We ran TM on LuCaSeS (R3m) (remark: doubtful: the cell isn't fully relaxed) and found that its volume is 21.9 Å³/atom. We ran DFT (LDA) on InBPSb (P21/m) and found that its volume is 20.1 Å³/atom. We ran HSE12s+SOC on CuIr2Ba (R3m) (-1.2% biaxial strain in the (0001) plane) and found that its volume is 22.1 Å³/atom. We ran DFT-r2SCAN on Au3Sb (I4/mmm) and found that its volume is 19.4 Å³/atom. When Zn3MgCd2S6 (P1) is calculated with MACE-MPA-0 (machine-learned potential), the volume is 22.5 Å³/atom. We ran PET-OMAD-S (machine-learned potential) on AlNi2Mg (P4/mmm) and found that its volume is 12.5 Å³/atom. When ordered Hf0.5Ti0.5SiO4 (C222) (-2.25% uniaxial strain along [010]) is calculated with DFT-PBEsol, the volume is 10.6 Å³/atom. When ordered In0.5GaAl0.5NAs (Cm) is calculated with SevenNet-0 (machine-learned potential) (remark: doubtful: it relaxed to a cell whose proportions differ from the given one's by over 8%), the volume is 17.9 Å³/atom. We ran DFT-PBEsol on ordered Mg0.25Hg0.5Zn0.25Se (R3m) and found that its volume is 26.5 Å³/atom. We ran PET-MAD-S 1.6+D3(BJ) (machine-learned potential) on HgZnSTe (I212121) (+0.75% uniaxial strain along [001]) and found that its volume is 26.5 Å³/atom. We ran DFT-PBEsol on Nb3Ta3CN2 (P3m1) and found that its volume is 13.4 Å³/atom. When Pt2Ag2Zn (I4/mmm) is calculated with PET-OMat-S (machine-learned potential), the volume is 16.0 Å³/atom. When CsK2H2F (Immm) is calculated with SevenNet-0 (machine-learned potential), the volume is 25.7 Å³/atom. We ran DFT-PBEsol on W2PtPd3 (Pmm2) and found that its volume is 14.7 Å³/atom. When SrCa2O3 (P-3m1) is calculated with DFT-PBEsol, the volume is 14.7 Å³/atom. When Al4Pt3Co (R3) (at 3 GPa) is calculated with DFT-HSE06, the volume is 13.7 Å³/atom. When Al2Si (P-3m1) is calculated with rVV10, the volume is 19.2 Å³/atom. In experiments on CdCu2GeS4 (Pmn21), the volume is 19.85 Å³/atom (diffraction). We ran DFT-PBEsol on wurtzstannite CdCu2GeS4 and found that its volume is 19.3 Å³/atom. When Ir5Co (P4/mmm) is calculated with r2SCAN+rVV10, the volume is 13.6 Å³/atom. When Ni4SeO3 (I-42m) is calculated with HISS, the volume is 11.7 Å³/atom. Measurements on SiO2 (P3221) find a volume of 12.55 Å³/atom (diffraction). When SiO2 (C2) is calculated with SevenNet-0+D3(BJ) (machine-learned potential), the volume is 15.0 Å³/atom. When ordered Hg0.4Cd0.6S (R3m) is calculated with HSEsol, the volume is 24.8 Å³/atom. When ordered Zn0.25Cd0.75S0.25Se0.25Te0.5 (Cm) is calculated with DFT-PBEsol, the volume is 28.5 Å³/atom. When ZnPS3 (R-3) is calculated with r2SCAN+rVV10, the volume is 19.7 Å³/atom. We ran DFT-PBEsol on B3As2Sb (Imm2) and found that its volume is 15.0 Å³/atom. When SnCdPbS3 (P3m1) (+0.75% biaxial strain in the (0001) plane) is calculated with DFT (LDA), the volume is 22.4 Å³/atom. When AuScS2 (R-3m) is calculated with vdW-DF3-opt1, the volume is 22.1 Å³/atom. Measurements on AlN (P63mc) find a volume of 10.43 Å³/atom (diffraction). We ran MEAM (force field) on AlN (Fm-3m) and found that its volume is 8.6 Å³/atom. As measured, Fe2CoGa (Fm-3m) has a volume of 11.99 Å³/atom (diffraction). We ran BEEF-vdW on Fe2CoGa (F-43m) and found that its volume is 11.9 Å³/atom. When MgSnSSe (P-4m2) is calculated with HISS+SOC, the volume is 29.6 Å³/atom. When Cr2SrC2 (I4/mmm) is calculated with DFT-PBEsol, the volume is 13.8 Å³/atom. When Pt5NiTi (P4/mmm) is calculated with DFT-r2SCAN, the volume is 15.5 Å³/atom.